Computed values

Crystal & Space group & System & Functional & Remark & Result & measured \\
\hline
AuGeTe4 & - & (100) film, about 10 Å thick (on the ordered crystal's own axes), with Se for the outermost Te & PBEsol & - & work function 5.42 eV & - \\
Ca$_{2}$Sc$_{2}$Sb$_{2}$P(100) surface & I4/mmm & d$_{slab}$ = 12.1 Å & SG4 & - & density of states within about 0.2 eV of the Fermi level 0.674 states/eV per atom & - \\
Zr3Fe2Si3 & Cmcm & Sn substituting for Si (next to 2 Fe and 7 Zr), 1 in 18 & vdW-DF2 & - & density of states within about 0.4 eV of the Fermi level 0.841 states/eV per atom & - \\
Al8NP7 & P-4m2 & neutral N vacancy, 64-atom cell & PBEsol & doubtful & net spin moment of the cell 0.490 μB; largest spin moment on one atom 0.017 μB & - \\
MgScInS4 & Imma & Cr substituting for Sc, 1 in 4 & PBEsol+SOC & - & net spin moment of the cell 2.997 μB; largest spin moment on one atom 2.846 μB; largest orbital moment on one atom, in size 0.026 μB & - \\
CdHgSe2 & Cm & (010) surface, 8.7 Å film & HISS & - & ionization energy 6.30 eV & - \\
LaRu2In2B & P4/mmm & C substituting for B, 1 in 4 & r2SCAN+SOC & - & substitution energy 1.00 eV & - \\
SrAuP(100) surface & I4$_{1}$md & d$_{slab}$ = 10.7 Å & SG4 & - & calculated band gap 0.00 eV & - \\
ZnAl & P4/nmm & neutral missing Al atom (v$_\text{Al}$), simulation box of 32 atoms & HSE06 & doubtful & density of states within about 0.4 eV of the Fermi level 0.312 states/eV per atom & - \\
Fe$_{5}$Mn$_{2}$Ni$_{5}$ & C2/m & - & HSE06 & - & net moment 2.15 μB/atom & - \\
RhCu$_{2}$(0001) surface & P-3m1 & d$_{slab}$ = 18.8 Å & HSE06 & doubtful & work function 4.79 eV & - \\
ordered AlTa$_{0.5}$Nb$_{0.5}$O$_{4}$ & Cm & neutral missing Al atom (v$_\text{Al}$) (site 1 of 2), simulation box of 36 atoms & HSE06 & - & mean outward shift of the defect site's first shell of neighbours 0.150 Å; largest shift of a host atom 0.287 Å & - \\
VWRu$_{6}$ & P-6m2 & neutral antisite W on the Ru sublattice (W$_\text{Ru}$) (site 2 of 2), simulation box of 24 atoms & PBEsol & - & density of states within about 0.4 eV of the Fermi level 1.013 states/eV per atom & - \\
In$_{2}$Bi$_{2}$Se$_{5}$ & P-3m1 & neutral missing Se atom (v$_\text{Se}$) (next to 6 In), 36 atoms per supercell, pure elements as reference & r2SCAN+D3(BJ)-ATM & doubtful & defect formation energy 1.57 eV & - \\
BaMgAg & P4/nmm & (100) surface, 11.7 Å film & HSE12s & doubtful & density of states within about 0.2 eV of the Fermi level 0.660 states/eV per atom & - \\
Nb$_{5}$Se$_{4}$(110) surface & I4/m & d$_{slab}$ = 7.0 Å & r2SCAN & - & calculated band gap 0.00 eV & bulk Nb5Se4 (I4/m): band gap = 0 eV (a metal, no gap) \\
moncheite (platinum ditelluride) & - & Re-on-Pt substitution (Re$_\text{Pt}$), 1/9 substitution & r2SCAN & doubtful: it includes the strain energy of another functional's geometry & substitution energy 2.05 eV & - \\
NdO$_{2}$ (neodymium dioxide) & C2/m & (010) facet, d$_{slab}$ = 6.0 Å & PBEsol & - & largest spin moment on one atom 2.673 μB & - \\
MnPdO$_{4}$ & C2/m & 2D sheet, 1-layer slab & PBEsol+DMFT & not the ground state & largest lasting moment of a d shell in the paramagnet 2.951 μB; largest instantaneous moment of a d shell 3.155 μB & - \\
CeS$_{2}$ (cerium disulfide) & P4/nmm & (100) facet, d$_{slab}$ = 12.0 Å & SevenNet-0 (machine-learned potential) & - & surface energy 0.15 J/m2 & - \\
ordered Pb$_{2}$SnS$_{1.5}$Se$_{1.5}$ & Pmm2 & neutral missing Se atom (v$_\text{Se}$) (site 2 of 3), 24 atoms per supercell, pure elements as reference & PET-OMat-S (machine-learned potential) & - & defect formation energy 2.14 eV & - \\
ordered Cd$_{0.1}$Hg$_{0.1}$Zn$_{0.8}$Se$_{0.6}$Te$_{0.4}$ & C2 & - & HSE06 & - & mean distance from Cd to its 4 nearest neighbours 2.721 Å; mean distance from Hg to its 4 nearest neighbours 2.733 Å & - \\
YCu$_{2}$Si$_{2}$ & - & film, in (100) orientation,, around 8 Å in thickness & HISS & - & density of states within about 0.2 eV of the Fermi level 0.282 states/eV per atom & - \\
NiAu(001) surface & P4/nmm & d$_{slab}$ = 13.9 Å & HSE06 & doubtful: it includes the strain energy of another functional's geometry & surface energy 0.85 J/m2 & - \\